## Ta5Cr4Ni (P4/mmm)
PET-OMat-S (machine-learned potential) results
remark: without LO-TO splitting
highest optical phonon frequency at Γ: 278 1/cm

## C2H6O6 (P21/c)
r2SCAN+D3(BJ) results
remark: without LO-TO splitting
highest optical phonon frequency at Γ: 3190 1/cm
experiment: highest zone-centre phonon = 3498 cm⁻¹ (295 K, polarized infrared reflectance)

## Mg4Bi2N (I4/mmm)
PET-OMat-S (machine-learned potential) results
remark: without LO-TO splitting
highest optical phonon frequency at Γ: 483 1/cm

## Cd2SrBr6 (C2/m)
SevenNet-l3i5+D3(BJ) (machine-learned potential) results
remark: without LO-TO splitting
highest optical phonon frequency at Γ: 180 1/cm

## ULi6O6 (R-3m), +3% [1-100] uniaxial strain, lateral dimensions fixed
r²SCAN results
remark: without LO-TO splitting
highest optical phonon frequency at Γ: 706 1/cm

## Sr4Se3 (R-3m)
r²SCAN results
remark: without LO-TO splitting
highest optical phonon frequency at Γ: 175 1/cm

## MnInLi2Se4 (P2/m)
PET-OMat-S (machine-learned potential) results
remark: without LO-TO splitting
highest optical phonon frequency at Γ: 267 1/cm

## InGaCa (P63/mmc)
SevenNet-l3i5 (machine-learned potential) results
remark: without LO-TO splitting
highest optical phonon frequency at Γ: 179 1/cm

## Zn4Hg3Te7 (Cm)
SevenNet-l3i5 (machine-learned potential) results
remark: without LO-TO splitting
highest optical phonon frequency at Γ: 170 1/cm

## In3AgSb2Se2 (P-4m2)
MACE-MPA-0 (machine-learned potential) results
remark: without LO-TO splitting
highest optical phonon frequency at Γ: 178 1/cm

## C10H8Br2Cl2N2Pt (P-1), pressure: 1 GPa
rVV10 results
remark: without LO-TO splitting
highest optical phonon frequency at Γ: 3140 1/cm

## Cr3Ti3CN5 (P3m1)
MACE-MPA-0 (machine-learned potential) results
remark: without LO-TO splitting
highest optical phonon frequency at Γ: 577 1/cm

## Mn7Fe (Fm-3m)
MACE-MPA-0 (machine-learned potential) results
remark: without LO-TO splitting
highest optical phonon frequency at Γ: 110 1/cm

## NiLa2Sb (Pnma)
GGA-PBEsol results
remark: without LO-TO splitting
highest optical phonon frequency at Γ: 182 1/cm

## GaNiRhLi (F-43m)
PET-OMat-S (machine-learned potential) results
remark: without LO-TO splitting
highest optical phonon frequency at Γ: 445 1/cm

## Ta3Si5Ge (C2)
PET-MAD-S 1.6 (machine-learned potential) results
remark: without LO-TO splitting
highest optical phonon frequency at Γ: 391 1/cm

## KIrS2 (P63/mmc)
GGA-PBEsol results
remark: without LO-TO splitting
highest optical phonon frequency at Γ: 349 1/cm

## NiV3N (Pm-3m)
MACE-MPA-0 (machine-learned potential) results
remark: without LO-TO splitting
highest optical phonon frequency at Γ: 606 1/cm

## RhPt3 (Pm-3m)
PET-OMat-S (machine-learned potential) results
remark: without LO-TO splitting
highest optical phonon frequency at Γ: 194 1/cm

## HfCoC2 (P4/nmm)
MACE-MPA-0 (machine-learned potential) results
remark: without LO-TO splitting
highest optical phonon frequency at Γ: 1101 1/cm

## Ca2PbI6 (P-31m)
vdW-DF3-opt2 results
remark: without LO-TO splitting
highest optical phonon frequency at Γ: 189 1/cm

## TiSSe, sheet, +4% uniaxial strain in its plane, at right angles to a shortest lattice vector, other dimensions held
GGA-PBEsol results
remark: without LO-TO splitting
highest optical phonon frequency at Γ: 354 1/cm

## BiSrPO6 (P312)
SevenNet-0 (machine-learned potential) results
remark: without LO-TO splitting
highest optical phonon frequency at Γ: 667 1/cm

## Ge3Sn2Se2Te3 (C2/m)
GGA-PBEsol results
remark: without LO-TO splitting
highest optical phonon frequency at Γ: 147 1/cm